DFT results

1. BaY₂F₈ (C2/m, #12): r2SCAN magnetic moment 0.0 μB/atom
2. Y4HfN5 (R-3m): r2SCAN formation energy from the elements -1.9 eV/atom
3. CoAl (P2₁3, #198): r2SCAN K0 145 GPa [measured: CoAl (Pm-3m): bulk modulus = 162 GPa]
4. 9R-BaRuO₃ (R-3m, #166): PBEsol magnetic moment 0.0 μB/atom [measured: BaRuO3 (3C cubic perovskite, Pm-3m): saturation moment per atom = 0.16 μB]
5. AgIn8GaAl6O24 (P3m1): r2SCANh bandgap calculated with spin–orbit coupling (SOC) 1.86 eV, theoretical density 6.13 g/cm³, formation energy ΔEcp relative to the most competing phases 70 meV per atom
6. Sr₆C₃₂F₇ (R3, #146): r2SCAN shear modulus 60 GPa, Young's modulus 145 GPa
7. NaLiMgSiTe₄ (I-4, #82): HSE06 atomic volume 32 Å3/atom
8. Zr₆Al₄N₃ (Cmcm, #63): r2SCAN shear modulus 94 GPa, Young's modulus 235 GPa